Crystal; Space group; Case; experiment; Theory; Remark; V/N [A^3/atom]
CaMnSnO4; Imma; +1% uniaxial strain along [100]; -; rigid-ion Morse (force field); -; 13.9
trigonal CMo₄N₃Ti₈; No. 164; under 16 GPa; -; MACE-MPA-0 (machine-learned potential); -; 12.3
alpha-La₂S₃; -; -; volume 25.78 Å³/atom (diffraction); DFT (LDA); -; 23.6
BrCsI₂Pb perovskite; No. 123; -; BrCsI2Pb (P21/m): volume 48.16 Å³/atom (295 K, diffraction); DFT-r2SCAN; -; 48.0
tetragonal Ba₄O₁₂Sn₂TiZr; No. 139; biaxial ε∥ = +1%, (100) plane; -; PET-OMAD-S+D3(BJ) (machine-learned potential); -; 13.7
VCuI2F; C2/m; -; -; DFT-PBEsol; -; 22.3
cubic NiPt₂ intermetallic; No. 225; -; -; MACE-MPA-0 (machine-learned potential); -; 16.0
monoclinic S₃TeZn₄; No. 8; under 6 GPa; -; PBE+D3(BJ); -; 20.0
tetragonal zirconium tantalum silicide (ZrTaSi₂); No. 123; -; -; DFT-r2SCAN; -; 18.1
orthorhombic silver copper bromide (AgCu₂Br₃); No. 63; -; -; AM05; doubtful: it relaxed to a cell whose proportions differ from the given one's by over 8%; 28.6
SrI2; Fm-3m; -; SrI2 (Pbca): volume 41.45 Å³/atom (diffraction); PBE+D3(BJ); -; 41.7
orthorhombic Br₂Cl₃Na₅; No. 71; -; -; PET-OMat-S (machine-learned potential); -; 24.9
trigonal magnesium zinc oxide (MgZnO₂); No. 156; P3m1 ordering, 33% unlike pairs; -; MACE-MPA-0 (machine-learned potential); -; 12.3
orthorhombic Ni₃Fe intermetallic; No. 59; -; Ni3Fe (Pm-3m): volume 11.14 Å³/atom (diffraction); EAM (force field); -; 10.5
orthorhombic lead bromide (PbBr₂); No. 64; biaxial ε∥ = -0.5%, (001) plane; unstrained PbBr2 (Pnma): volume 30.34 Å³/atom (diffraction); rev-vdW-DF2; -; 36.0
tetragonal C₂GePb₃; No. 119; -; -; DFT-PBE; -; 23.7